Simulation summary

According to GGA-PBEsol, hexagonal GeO$_{2}$ has a volume per atom of 13.6 Å³ per atom. In experiments on GeO2 (P3221), the volume is 13.53 Å³/atom (diffraction).

According to r²SCAN, ordered Sn$_{0.2}$Si$_{0.3}$Ge$_{0.5}$ [Imm2] ([010] axis strained uniaxially by +1.5%) has a volume per atom of 24.2 Å³ per atom.

According to GGA-PBEsol, PbCa$_{2}$O$_{4}$ [Pbam] has a volume per atom of 13.7 Å³ per atom. When it is measured, the volume is 13.73 Å³/atom (diffraction).

At the DFT-LDA level, ordered ZnS$_{0.25}$Se$_{0.25}$Te$_{0.5}$ [P$\bar{4}$2m] shows a volume per atom of 23.3 Å³ per atom.

According to GGA-PBEsol, ordered Hf$_{0.5}$Ti$_{0.5}$NbO$_{4}$ [Pm] has a volume per atom of 11.5 Å³ per atom.

According to GGA-PBE, HfSrO$_{3}$ [Cmcm] ([100] axis strained uniaxially by +0.5%) has a volume per atom of 13.9 Å³ per atom.

At the r²SCAN+D3(BJ) level, Ag6InSn [P4/mmm] (-4.5% biaxial strain in the (001) plane) shows a volume per atom of 17.6 Å³ per atom.

According to EAM (force field), Mg2Pb [Fm-3m] (at 3 GPa) has a volume per atom of 28.2 Å³ per atom. In the lab, Mg2Pb (Fm-3m) at ambient pressure shows a volume of 26.38 Å³/atom (293 K, diffraction).